formula, space group, system, method, remark, result, experiment
Hf2ScN, P63/mmc, -1.2% uniaxial strain along [11-20], PET-OMAD-S (machine-learned potential), -, lowest optical phonon at the zone centre (negative if imaginary) 35.16 cm⁻¹, -
Nb3TeSe8, "C2/m, No. 12", -, HSE06+D3(BJ), -, theoretical band gap 0.00 eV, -
iron germanide (Fe3Ge), "Pm-3m, No. 221", -, r²SCAN, without LO-TO splitting, highest zone-center phonon frequency 299 cm-1, -
Ga2Al3As5, R3m, at 4 GPa, r²SCAN, without LO-TO splitting, highest zone-center phonon frequency 406 cm-1, -
Zn2Cd2Se2TeS, "P1, No. 1", -, r²SCAN, -, density 5.348 g/cm³; mean distance to the nearest neighbour 2.474 Å; lattice constant a 5.964 Å; lattice constant b 5.977 Å; lattice constant c 7.186 Å; mean distance from the Zn site to its 4 nearest neighbours 2.480 Å, -
BaGaSi, P-6m2, -, HSE12, -, density of states within about 0.4 eV of the Fermi level 0.335 states/eV per atom; highest zone-centre vibration of the computed cell 361.4 cm⁻¹, -
tin platinum sulfide (SnPt3S8), "C2/m, No. 12", keeping the SnPt3Se8 lattice, r2SCAN+D3(BJ), -, mean distance to the nearest neighbour 2.448 Å; mean distance from the S site to its 3 nearest neighbours 2.482 Å, -
BeAg2SiO4, I-4, -, MACE-MPA-0 (machine-learned potential), -, volume 11.5 Å³/atom, -
NbTe2Br2, "P-1, No. 2", (001) plane strained biaxially by +4.5%, r2SCAN+D3(BJ), -, theoretical band gap 0.56 eV, -
Mg2SiO4, Fd-3m, "-3.6% biaxial strain in the (001) plane, other dimensions held", PBE0-1/3, -, theoretical smallest direct gap 9.436 eV, "unstrained Mg2SiO4 (forsterite, Pnma): band gap 8.7 eV (300 K, normal-incidence specular reflectance)"
ScAgO2, P63/mmc, at 12 GPa, HSE, -, theoretical band gap 3.60 eV, "ScAgO2 (R-3m) at ambient pressure: optical gap 3.8 eV (powder, diffuse reflectance)"
CaCdSe2, R-3m, -, r²SCAN, -, density 5.229 g/cm³; mean distance to the nearest neighbour 2.889 Å; lattice constant a 4.139 Å; lattice constant c 19.93 Å; mean distance from the Cd site to its 6 nearest neighbours 2.867 Å, -
Sr-Ca-Pd-Ga compound SrCaPd2Ga2, "P-3m1, No. 164", -, r²SCAN, -, formation energy -0.71 eV/atom, -
calcium silver germanide (CaAgGe), "P6_3/mmc, No. 194", -, HSE, doubtful: it includes the strain energy of another functional's geometry, formation energy -0.40 eV/atom, -
strontium lead sulfide (Sr4PbS5), "I4/m, No. 87", -, GGA-PBEsol, -, bulk modulus 55 GPa, -
TaWGe, P4/nmm, -, vdW-DF2, -, density of states within about 0.2 eV of the Fermi level 0.685 states/eV per atom, -
Ta-Mo-Rh-Pt compound TaMoRhPt, "Pmmm, No. 47", -, HSE, -, density of states within about 0.2 eV of the Fermi level 0.339 states/eV per atom; mean Fermi velocity 8.076 10⁵ m/s; shear modulus (Hill average) 154.7 GPa; Young's modulus (Hill average) 393.9 GPa; Poisson's ratio (Hill average) 0.273; longitudinal speed of sound in a polycrystal 5.607 km/s, -
titanium niobium boride (TiNbB4), "Pmmm, No. 47", periodic 1/1 multilayer, r²SCAN, -, volume 8.9 Å³/atom, -
lutetium aluminum tantalum oxide (LuAlTa2O8), "Cmmm, No. 65", -, WC, -, mean electron effective mass 1.20 m_e, -
lanthanum platinum bismuth oxide (LaPtBiO6), "P312, No. 149", -, GW (G0W0@HSE06), -, theoretical band gap 3.17 eV, -
magnesium hafnate, "Cmcm, No. 63", -, HSE, -, theoretical band gap 5.04 eV, -
francium palladium hydride (Fr2PdH6), "Fm-3m, No. 225", -, PET-MAD-S 1.6 (machine-learned potential), -, shear modulus (Hill average) 4.04 GPa; Young's modulus (Hill average) 10.52 GPa; elastic constant C11 17.60 GPa; elastic constant C12 4.40 GPa; elastic constant C44 2.88 GPa; Poisson's ratio (Hill average) 0.301, -
Ga2AlP2Sb, "I-4m2, No. 119", -, GGA-PBEsol, -, lowest optical phonon at the zone centre (negative if imaginary) 63.12 cm⁻¹, -
ZnInPS, "R3m, No. 160", keeping the ZnGaPS lattice, r²SCAN, -, static dielectric constant 9.5, -